1. C15 LaNi₂, -1.5% biaxial strain parallel to (001): GGA-PBEsol average volume per atom 15.6 Å^3/atom; vs experimental value: unstrained LaNi2 (Fd-3m): volume 15.86 Å³/atom (diffraction)
2. Pt₂GeSi in Pmc2₁, orthorhombic: GGA-PBEsol DOS within ~0.4 eV of E_F 0.259 states/eV per atom
3. BaCdF2Cl2 in R-3m: BLYP effective mass of electrons 0.72 m0
4. CuAu-ordered Ga₂AsSb: GGA-PBE formation enthalpy -0.23 eV/atom
5. ReSTe in P6₃mc, hexagonal: LDA formation enthalpy -0.17 eV/atom
6. face-centered cubic Pd: AM05 compression modulus 202 GPa; vs experimental value: bulk modulus 189 GPa (fcc)
7. BiAlO₃ in R3m, rhombohedral, +1.5% biaxial strain parallel to (0001): HSE06@PBE computed bandgap energy 4.00 eV
8. rock salt HfN: GGA-PBE average volume per atom 11.8 Å^3/atom; vs experimental value: volume 11.53 Å³/atom (diffraction)
9. WTiS₂Te₂ in P3m1, trigonal: rev-vdW-DF2 (remark: doubtful: it includes the strain energy of another functional's geometry) formation enthalpy -0.68 eV/atom
10. TiZr₄N₅ in Immm, orthorhombic: GGA-PBEsol DOS within ~0.2 eV of E_F 0.347 states/eV per atom
11. RuTaO4 in Cmmm: r²SCAN net spin moment 0.16 Bohr magnetons per atom
12. h-BN, +3% uniaxial deformation along [0001]: r2SCAN+rVV10 effective mass of electrons 0.58 m0
13. HfZr₃O₈ in P2, monoclinic: MACE-MPA-0 (machine-learned potential) average volume per atom 12.9 Å^3/atom
14. WMoSSe₃ in Cm, monoclinic: LDA direction-averaged hole mass m_h (harmonic mean) 0.879 m0
15. Ga₄Sb₃Bi in P-4m2, tetragonal: SevenNet-0+D3(BJ) (machine-learned potential) C44 17.88 GPa, isotropic Poisson ratio (VRH) 0.354, aggregate compressional wave velocity V_P 3.339 km s⁻¹, v_t (polycrystal) 1.587 km s⁻¹, Debye temperature derived from elastic moduli 172.0 K
16. AlCl₃ in C2/m, monoclinic, +1.5% biaxial strain parallel to (001): PBE+D3 strain-induced change in total energy 2.986 meV atom⁻¹, average in-plane stress (tensile positive) 1.339 GPa
17. Ga₃Se₂S, two-dimensional (2D) nanosheet: GGA-PBEsol EA 4.04 eV
18. MgGeN₂ in R-3m, rhombohedral, -2% biaxial strain parallel to (0001): HSE06@PBE computed minimum direct band gap 4.382 eV; vs experimental value: MgGeN2 (Pna21): band gap 4.28 eV (film, optical transmittance)
19. HgZnSe₂ in P-3m1, trigonal: PET-OMAD-S+D3(BJ) (machine-learned potential) compression modulus 34 GPa
20. PbCdS₂ in Cm, monoclinic: rev-vdW-DF2 average volume per atom 23.8 Å^3/atom
21. BaFCl in P4/nmm, tetragonal, constrained to the PbFCl lattice: GGA-PBE (remark: without LO-TO splitting) highest-frequency Γ mode without LO–TO splitting 322 cm-1
22. Ba3Sn2TiO9 in P4/mmm, +1.6% biaxial strain in the (100) plane: r2SCAN+rVV10 effective mass of electrons 0.25 m0
23. ZrTaGe2 in Pmmm, on the lattice of ZrTaSi2: GGA-PBE Debye temperature derived from elastic moduli 341.3 K
24. PtS₂ in P6₃mc, hexagonal: LDA average volume per atom 18.0 Å^3/atom; vs experimental value: PtS2 (P-3m1): volume 18.26 Å³/atom (diffraction)
25. B2 ZrRu in Pm-3m, at 6 GPa: GGA-PBE average volume per atom 16.9 Å^3/atom; vs experimental value: ZrRu (Pm-3m) at ambient pressure: volume 17.16 Å³/atom (diffraction)
26. MnCoRh₆ in P4/mmm, tetragonal, constrained to the MnCoPt₆ lattice: GGA-PBEsol DOS within ~0.2 eV of E_F 1.600 states/eV per atom, spin polarization around the Fermi energy 26.74 %, highest spin magnetic moment among all atomic sites 3.353 μ_B
27. NaCl-type SnS: GGA-PBE aggregate compressional wave velocity V_P 4.387 km s⁻¹, v_t (polycrystal) 2.500 km s⁻¹, Debye temperature derived from elastic moduli 283.5 K; vs experimental value: SnS (Pnma): longitudinal speed of sound 3715 m/s (ultrasonic pulse echo), transverse speed of sound 1701 m/s (ultrasonic pulse echo), Debye temperature 190 K (effective lattice temperature seen by Sn, high-temperature region, 119Sn Mössbauer recoil-free fraction)
28. wurtzite InSb in P6₃mc, hexagonal: LDA (remark: doubtful) modulus of rigidity (Hill average) 20.11 GPa, Young's modulus E in the Hill approximation 52.75 GPa, C11 75.30 GPa, C12 38.37 GPa, C13 25.62 GPa, C33 90.61 GPa; vs experimental value: InSb (F-43m): shear modulus 22.1 GPa (isotropic average of measured elastic constants); InSb (zincblende, F-43m): Young's modulus 61.9 GPa (isotropic polycrystal average)
29. tetragonal BaTiO3 in P4mm, on the lattice of PbTiO3: GGA-PBE (remark: doubtful: it relaxed to a cell whose proportions differ from the given one's by over 8%) effective mass of electrons 0.71 m0; vs experimental value: BaTiO3 (P4mm): electron mass 6.5 m_e (n-type)
30. Ti2Mo3Ni in Cm, at 6 GPa: GGA-PBE average volume per atom 14.8 Å^3/atom
31. ZrTi₃O₈ in P2/m, monoclinic: LDA frequency of the lowest Γ-point optical mode (negative values denote imaginary frequencies) -39.74 cm-1, mean electronic dielectric constant ε_∞ 7.251, n_avg (long-wavelength limit, mean over directions) 2.693
32. OsBC in P-6m2, hexagonal, constrained to the MnBC lattice: LDA DOS within ~0.2 eV of E_F 0.811 states/eV per atom, mean Fermi velocity ⟨v_F⟩ 4.357 10⁵ m/s